Calculated properties

Ga6NP3Sb2 (space group #156) by GGA-PBE (remark: doubtful) → electronic density of states near the Fermi level (within about 0.4 eV) 0.085 states/eV per atom
orthorhombic palladium disulfide by optB88-vdW → electronic density of states near the Fermi level (within about 0.4 eV) 0.221 states/eV per atom
Sn3Ge3As8 (space group #166), at 0.5 GPa by r2SCAN+D3(BJ)-ATM → electronic density of states near the Fermi level (within about 0.4 eV) 0.496 states/eV per atom
GaIn6P5As2 (space group #107), +2.4% biaxial strain in the (001) plane by GGA-PBEsol (remark: doubtful: the average over energy may be far from the value at the Fermi level itself, and can even change the other way) → electronic density of states near the Fermi level (within about 0.4 eV) 0.477 states/eV per atom
MnCsP (space group #129), spins alternating (001) planes by DFT-LDA → electronic density of states near the Fermi level (within about 0.4 eV) 0.915 states/eV per atom, maximum spin magnetic moment on a single atom 1.497 Bohr magnetons [measured: MnCsP (P4/nmm): ordered moment = 3.55 μB (powder, for Mn, 5 K, neutron diffraction)]
RuTiCN (space group #8) by GGA-PBEsol → electronic density of states near the Fermi level (within about 0.4 eV) 0.359 states/eV per atom
Zr3Hf4N7 (space group #166) by r²SCAN → electronic density of states near the Fermi level (within about 0.4 eV) 0.299 states/eV per atom
HfNb7N8 (space group Cmmm) by GGA-PBEsol → electronic density of states near the Fermi level (within about 0.4 eV) 0.435 states/eV per atom
SnCuAg2 (space group #156), at 6 GPa by r²SCAN (remark: doubtful) → electronic density of states near the Fermi level (within about 0.4 eV) 0.326 states/eV per atom
Al7Rh3Co4 (space group #156) by GGA-PBE → electronic density of states near the Fermi level (within about 0.4 eV) 0.833 states/eV per atom, spin polarization near E_F -22.97 %, maximum spin magnetic moment on a single atom 1.343 Bohr magnetons
RuO2 (space group Pa-3) by GGA-PBEsol → electronic density of states near the Fermi level (within about 0.4 eV) 0.486 states/eV per atom, energy relative to the rutile phase 45.72 meV per atom
Cu5In3O4 (space group #8), at 7.5 GPa by r²SCAN (remark: doubtful) → electronic density of states near the Fermi level (within about 0.4 eV) 0.161 states/eV per atom
barium manganese arsenide (space group #139), spins alternating (001) planes by AM05 → electronic density of states near the Fermi level (within about 0.4 eV) 0.779 states/eV per atom, maximum spin magnetic moment on a single atom 2.049 Bohr magnetons [measured: BaMn2As2 (tetragonal ThCr2Si2-type, I4/mmm): ordered moment = 3.88 μB (for Mn, 10 K, neutron powder diffraction)]
hexagonal NiMg2 by GGA-PBE → electronic density of states near the Fermi level (within about 0.4 eV) 0.497 states/eV per atom
TiTa5Ru6 (space group P2/m), -3% biaxial strain in the (010) plane, other dimensions held by r²SCAN → electronic density of states near the Fermi level (within about 0.4 eV) 0.534 states/eV per atom, strain-induced change in total energy 58.44 meV per atom, average in-plane stress (tensile positive) -21.27 GPa
Nb2S5 (space group #59) by DFT-LDA → electronic density of states near the Fermi level (within about 0.4 eV) 0.253 states/eV per atom